Calculated properties

crystal  symmetry  case  theory  remark  result  experimental value
Na3SbO4  P2/c  -  PBE  -  formation energy -1.62 eV/atom  Na3SbO4 (phase not stated): formation enthalpy = -346.4 kcal/mol
BaMnSiO₄  P6₃, hexagonal  -  PBE  -  formation energy -2.50 eV/atom  -
BaGd2PdO5  P4/mbm  -  PBE  -  theoretical least direct gap 2.17 eV  -
ScOF  Pbcm, orthorhombic  -  HSE06  -  formation energy -3.94 eV/atom  -
La₃Al  Pm3̄m, cubic  -  r2SCAN  -  formation energy -0.22 eV/atom  -
K2NiPdF6  Fm-3m  -  r2SCAN  -  largest atomic moment 1.60 μB; magnetisation 0.00 T  -
LiOH·H₂O  P2, monoclinic  compare: structure  RPBE  -  volume in RPBE 8.06 Å³ per atom; formation energy in RPBE -1.068 eV per atom  LiH3O2 (C2/m): volume = 7.59 Å³/atom (diffraction); LiOH(H2O) (C2/m): formation enthalpy = -188.77 kcal/mol (single crystal, 298 K)
KTl5S3  Pnma  -  r2SCAN+rVV10  -  net magnetic moment 0.00 μB/atom  -
LaCo₂AsN  Cmcm, orthorhombic  double counting: fixed, kelvin: 600  PBEsol+DMFT at 600 K with a fixed double counting  -  magnetic ions' share of the states at the poorer edge of the gap by DMFT, taken as 0 if there is no gap or a wide band sets it 0.0 %  -
Cs₂CuInCl₆  P3̄m1, trigonal  -  HSE06  -  theoretical least direct gap 2.97 eV  -
KLuBeF₆  P2₁/m, monoclinic  -  HSE06  -  theoretical band gap 9.63 eV  -
SmOBr  P4/nmm  -  rev-vdW-DF2  4f moments left out  net magnetic moment 0.00 μB/atom  -